DFT results

LDA gives rhombohedral AlGaIn₂Sb₄ in R3m a mean atomic volume of 31.2 Å^3/atom.

PBE+D3(BJ) predicts that rhombohedral LiNa₃I₄ in R-3m (remark: without LO-TO splitting) has a maximum zone-center phonon frequency (no LO-TO splitting) of 284 cm⁻¹.

SCAN gives ZrC in Fm-3m (on the lattice of TiC) a mean density of states in a window of roughly ±0.2 eV centred on EF of 0.114 states/eV per atom.

r2SCAN gives LaPt5 in P6/mmm a lattice parameter a of 5.422 Å, a c-axis length of 4.407 Å, a mass density of 16.49 g cm⁻³, a mean NN distance of 2.774 Å, a minimum distance from Pt to its nearest neighbors of 2.703 Å and a maximum distance from Pt to its first-shell neighbors of 2.711 Å. As measured, LaPt5 (P6/mmm) has a = 5.39, c = 4.38 Å (quoted from Pearson's handbooks).

vdW-DF predicts that Zn4Ga2O7 in P63/mmc (+1.5% uniaxial strain along [11-20]) has an average electron effective mass of 0.21 m_0.

PBEsol gives tetragonal copper indium oxide (CuInO₂) in P4mm (at 12 GPa) (remark: doubtful) a c-axis length of 2.897 Å and a volumetric strain of -9.973 %.

PBE predicts that trigonal ZnCdTe₂ in P3m1 (+0.8% biaxial strain in the (0001) plane) has a mean atomic volume of 33.4 Å^3/atom.

PBE+D3 gives hexagonal zinc germanium nitride (ZnGeN₂) in P-6m2 a calculated band gap Eg of 0.00 eV. Experimentally, ZnGeN2 (Pna21) has a band gap of 3.2 eV (powder, diffuse reflectance at room temperature).

r2SCAN gives rhombohedral In₄GaP₄As in R3m a harmonic average of the effective mass of holes over crystal directions of 0.166 m_0.

PET-OMat-S (machine-learned potential) gives IrCo7Si4 in Pmm2 a mean atomic volume of 11.3 Å^3/atom.

SevenNet-l3i5 (machine-learned potential) predicts that trigonal WTa₂CN₂ in P3m1 has an elastic stiffness constant C44 of 154.2 GPa, a polycrystalline Poisson's ratio ν (Hill average) of 0.297, a vL (polycrystal) of 6.079 km s⁻¹, a polycrystalline shear wave velocity of 3.264 km s⁻¹ and a Debye temperature (elastic) of 491.0 K.

SevenNet-l3i5 (machine-learned potential) gives monoclinic Nb₄Ta₂Se₁₅ in Cm an incompressibility of 39 GPa.